Calculated properties

According to r²SCAN, K2CoCuH6 [Fm-3m] has a volume of 10 Å³ per atom. At the r²SCAN+rVV10 level, PbIBr [P2$_1$/m] shows a net magnetic moment of 0.0 μB per atom. According to r²SCAN, KScMo2O8 [P-3m1] has an electronic permittivity of 3.13, a lowest optical vibration of 52 cm⁻¹, a highest vibration at Γ, with the longitudinal shift of 986 cm⁻¹, a largest principal refractive index of 1.79 and a largest principal Born charge of Sc of 5.61 e. At the r²SCAN level, Lu3NiGa5 [P-62m] shows a density of 9.59 g/cm³, an energy above competing phases of -36 meV/atom, a cohesive energy of 4.25 eV/atom and a states at Fermi level of 0.23 per eV per atom. At the r²SCAN level, La$_2$H$_2$Se [P-3m1] shows a root-mean-square Fermi velocity of 5.60 10⁵ m/s and a ratio of the middle to the lowest plasma frequency of 1.0. At the r²SCAN level, Sc4CS3 [Cmmm] shows a resistivity at 300 K of 27 μΩ cm. According to r²SCAN+rVV10, GaSnO$_4$B [Pnma] has a density of 5.25 g/cm³, an energy above competing phases of -8 meV/atom and a cohesive energy of 5.60 eV/atom. At the an optimally tuned hybrid with spin-orbit coupling level, GeSF$_2$ [I-4m2] shows a calculated band gap of 2.5 eV. At the an optimally tuned hybrid (PBE-based) level, Cs$_2$Br$_3$Cl$_3$ [P2$_1$/m] shows a tuned share of exact exchange at short range of 41.5 % and a spread of the Wannier function that it's tuned on of 7.53 Å². At the r²SCAN level, MnZrNaH$_6$ [P3m1] shows a formation energy of -0.2 eV per atom. At the r²SCAN level, MoHfP [P-62m] shows a mean absorption of a small sphere in water from 700 to 1350 nm of 4.0 μm² per μm³ and a mean absorption of a small sphere in water from 400 to 700 nm of 7.2 μm² per μm³. According to r²SCAN+rVV10 with independent particles and HSE06's gap, where absorption reaches 1 per μm, gamma′-GaSe [R-3m] has a photon energy at which absorption reaches 1 per μm of 1.95 eV. At the r²SCAN+rVV10 level, PtNa$_2$I$_6$ [P312] shows a net magnetic moment of 0.0 μB per atom. At the r²SCAN level, Sn$_2$ZnMgY$_2$ [Immm] shows a density of 5.75 g/cm³, an energy above competing phases of 57 meV/atom and a states at Fermi level of 0.31 per eV per atom. Experiment gives LaF3 (P-3c1) a volume of 13.74 Å³/atom (diffraction). At the r²SCAN level, LaF3 [P63/m] shows a volume of 16 Å³ per atom. According to r²SCAN, LiRbGeO$_3$ [P2$_1$] has a volume of 15 Å³ per atom. At the r²SCAN+rVV10 level, ZnLi$_2$Sb [F-43m] shows a share of sunlight that a flat surface absorbs of 43 %, a plasmonic quality −ε1/ε2 at 555 nm of 0.68, a reflectance at 555 nm of 60 %, a transmittance of daylight through a film 10 nm thick of 35 %, a contrast of the reflectance between polarisations at 555 nm of 0 points and a ratio of the second-greatest to the greatest of the three principal plasma energies of 1. According to r²SCAN, PtBiBa$_2$O$_6$ [Fm-3m] has a width of the clear window above the lowest plasmon of 0.28 eV, a width of the hyperbolic range of photon energy of 0.00 eV, a chroma C* of 9, a lightness L* of 58, a redness a* of -3 and a yellowness b* of -8. At the r²SCAN+rVV10 level, Ba2YPaO6 [Fm-3m] (remark: without LO-TO splitting) shows a highest zone-center phonon frequency of 793 cm⁻¹. At the r²SCAN level, WTeO$_6$ [R-3] shows a net magnetic moment of 0.0 μB per atom. According to r²SCAN+rVV10, ZnIBr [I2$_1$2$_1$2$_1$] has an energy above competing phases of 7 meV/atom. According to anisotropic Eliashberg theory in PBEsol, ThBC [C2/m] has a superconducting temperature by anisotropic Eliashberg theory of 4.5 K. According to r²SCAN+rVV10, MgSn2F6 [Fm-3m] has a calculated band gap of 3.3 eV. According to r²SCAN, CaKF$_3$ [Cmcm] has a volume of 16 Å³ per atom. As measured, BPO4 (P3121) has a volume of 9.48 Å³/atom (diffraction). At the HSE06 level, BPO$_4$ [Cm] shows a volume of 11 Å³ per atom. According to the Bethe-Salpeter equation (on r²SCAN's bands), Th$_2$CeO$_6$ [P-3m1] has a binding energy of the lowest singlet exciton by the Bethe-Salpeter equation of 0.660 eV, a height of the first bright exciton above the lowest singlet of 17 meV, a total oscillator strength of the first bright exciton of 0.46 per nm³ and a height of the lowest singlet exciton above the lowest triplet of 111.2 meV. At the HSE06 level, WK$_2$Se$_4$ [Pnma] shows a volume of 33 Å³ per atom. At the r²SCAN+rVV10 level, NbCu$_3$Se$_4$ [I-42m] shows a volume of 21 Å³ per atom. According to r²SCAN with spin-orbit coupling, SrBi2Po4 [R-3m] has an inversion energy by r2SCAN (negative if inverted) of -0.60 eV. At the r²SCAN level, SrBaO$_2$ [R-3m] shows a hole mass in the heaviest direction of 2.019 mₑ and a holes' distance to the next band at their edge of 0.03 eV. According to r²SCAN, Zn$_2$Cu$_2$Y$_5$Ca$_3$ [P4/mmm] has a density of 4.16 g/cm³ and a cohesive energy of 3.30 eV/atom. At the r²SCAN+rVV10 level, BeGa2Te4 [I-4] shows a static dielectric constant of 11.